DFT results

Task: estimate the r²SCAN result for rhombohedral CdSc$_{2}$SnO$_{6}$ [#146] (+1% uniaxial strain along [0001], other dimensions held).
Answer: onset of strong absorption (10 per μm) 4.438 eV, reflectance at 589 nm 12.84 %, refractive index at 589 nm 2.117, extinction coefficient at 589 nm 0.000, refractive index at 193 nm 2.443 and extinction coefficient at 193 nm 1.342

Q: What does PBEsol give for tetragonal Fe$_{5}$B$_{2}$Ga [#140] (on the lattice of Fe5B2Si)?
A: The magnetic moment is 1.03 μB per atom.

Task: estimate the r²SCAN result for orthorhombic YSn$_{2}$ [#63].
Answer: volume 26.4 Å³ per atom

Q: What does RPA@r²SCAN give for trigonal SrZnBiH [#156] (remark: doubtful: it includes the strain energy of another functional's geometry)?
A: The formation energy is -0.61 eV per atom.

Task: estimate the TM result for inverse Heusler Ti$_{2}$FeGa (-1.2% uniaxial strain along [111]).
Answer: volume 13.6 Å³ per atom

Task: estimate the rSCAN result for triclinic GaAlSTeSe [#1] (-1.5% biaxial strain in the (100) plane, other dimensions held).
Answer: theoretical smallest direct gap 2.342 eV

Q: What does SevenNet-0+D3(BJ) (machine-learned potential) give for triclinic C$_{2}$H$_{14}$F$_{4}$O$_{5}$SeZr [#2]?
A: The volume is 9.8 Å³ per atom.

Q: What does PBEsol give for hexagonal PuNi$_{5}$ [#191]?
A: The lattice constant a is 4.804 Å, the lattice constant c is 3.896 Å, the density is 11.46 g/cm³, the mean distance to the nearest neighbour is 2.455 Å, the shortest distance from Pu to its first shell of neighbours is 2.773 Å and the longest distance from Pu to its first shell of neighbours is 3.093 Å.
In experiments on it, a = 4.861, c = 3.982 Å (CaZn5 type, Ni-rich) and the density is 10.8 g/cm³ (CaZn5 type, X-ray).

Task: estimate the GW (G0W0@HSE06) result for monoclinic SiGe$_{5}$O$_{12}$ [#8] (at 1.5 GPa).
Answer: theoretical smallest direct gap 7.303 eV

Task: estimate the rSCAN result for rhombohedral Sb$_{2}$Ga$_{3}$P$_{4}$As [#160] (remark: doubtful: it includes the strain energy of another functional's geometry).
Answer: formation energy -0.13 eV per atom

Q: What does DD-PBE0 give for tetragonal K$_{2}$SrCdSb$_{2}$ [#115]?
A: The theoretical smallest direct gap is 1.238 eV.

Q: What does PBEsol give for Mg2Zn3SeSTe3 [C2221]?
A: The formation energy is -0.65 eV per atom.

Q: What does r²SCAN give for NiCu3O6 [Cmmm]?
A: The magnetic moment is 0.41 μB per atom.

Q: What does LDA give for Mn2Ta2CSi2 [I4/mmm]?
A: The density of states within about 0.2 eV of the Fermi level is 0.755 states/eV per atom, the spin polarisation near the Fermi level is -23.12 % and the largest spin moment on one atom is 0.412 μB.

Task: estimate the PBEsol result for tetragonal Ba$_{2}$Pt$_{2}$Pd$_{2}$Sb$_{3}$ [#119] (remark: without LO-TO splitting).
Answer: highest zone-center phonon 204 cm⁻¹

Q: What does PET-OMat-S (machine-learned potential) give for tetragonal Nb$_{5}$MnAu$_{4}$ [#123]?
A: The elastic constant C44 is 57.35 GPa, the Poisson's ratio (Hill average) is 0.370, the longitudinal speed of sound in a polycrystal is 4.403 km/s, the transverse speed of sound in a polycrystal is 2.002 km/s and the elastic Debye temperature is 260.5 K.

Q: What does PBEsol give for monoclinic NaMoW$_{2}$Se$_{3}$ [#11]?
A: The formation energy is -0.52 eV per atom.

Q: What does r²SCAN give for CoNi4Si10 [C2/m] (-2% uniaxial strain along [001])?
A: The volume is 12.6 Å³ per atom.

Task: estimate the LAK result for Hf3Sn [P63/mmc].
Answer: theoretical band gap 0.00 eV

Task: estimate the rVV10 result for triclinic C$_{14}$H$_{12}$Cl$_{6}$Si$_{2}$ [#2] (+1.5% biaxial strain in the (001) plane).
Answer: theoretical band gap 3.94 eV

Q: What does PBEsol give for SrSn2NiF8 [P2/m]?
A: The hole mass (harmonic mean over directions) is 1.228 m_e and the largest spin moment on one atom is 1.642 μB.

Q: What does optPBE-vdW give for Ni5CuSb2 [R3m] (R3m order with 75% unlike pairs)?
A: The theoretical band gap is 0.00 eV.

Q: What does PBEsol give for orthorhombic Ag$_{2}$Se [#63]?
A: The hole mass (harmonic mean over directions) is 0.263 m_e, the shear modulus (Hill average) is 9.66 GPa, the Young's modulus (Hill average) is 26.08 GPa, the Poisson's ratio (Hill average) is 0.350 and the longitudinal speed of sound in a polycrystal is 2.359 km/s.
In the lab, Ag2Se (P212121) shows a hole mass of 0.54 m_e.

Task: estimate the PBE0-1/3 result for K2AuAgTe2 [C2/m].
Answer: theoretical band gap 2.96 eV

Q: What does HSE06 give for tetragonal Cu$_{2}$CdSiSe$_{4}$ [#121]?
A: The theoretical smallest direct gap is 1.533 eV and the median energy of the optical transitions is 5.618 eV.

Task: estimate the HSE06 result for trigonal PdCo$_{2}$PtSn$_{2}$ [#156] (on the lattice of PdCo2PtGe2).
Answer: theoretical band gap 0.00 eV

Q: What does r²SCAN give for monoclinic TaSi$_{2}$ [#12] (-2% uniaxial strain along [001])?
A: The volume is 16.1 Å³ per atom.
Measurements on unstrained TaSi2 (P6422) find a volume of 14.47 Å³/atom (diffraction).

Q: What does r²SCAN give for trigonal NbCr$_{3}$Al$_{2}$C$_{2}$ [#156] (-3% biaxial strain in the (0001) plane, other dimensions held)?
A: The mean distance to the nearest neighbour is 2.126 Å, the shortest distance from C to its first shell of neighbours is 1.915 Å and the longest distance from C to its first shell of neighbours is 2.158 Å.

Q: What does rVV10 give for trigonal Pb$_{2}$CdZnO$_{2}$S$_{2}$ [#156]?
A: The hole mass (harmonic mean over directions) is 0.599 m_e, the shear modulus (Hill average) is 22.92 GPa, the Young's modulus (Hill average) is 61.47 GPa, the elastic constant C11 is 97.55 GPa and the elastic constant C12 is 50.23 GPa.

Task: estimate the PBEsol result for HfCoGe [Pnma] (+3% biaxial strain in the (010) plane).
Answer: volume 15.1 Å³ per atom

Task: estimate the PBEsol result for cubic TiNb$_{15}$ [#221] (+1.6% biaxial strain in the (110) plane).
Answer: density of states within about 0.4 eV of the Fermi level 1.414 states/eV per atom, energy relative to the unstrained cell 3.019 meV/atom and mean in-plane stress, positive in tension 1.780 GPa

Task: estimate the PBEsol result for BaHfSb2O8 [P-3m1].
Answer: extinction coefficient at 193 nm 0.870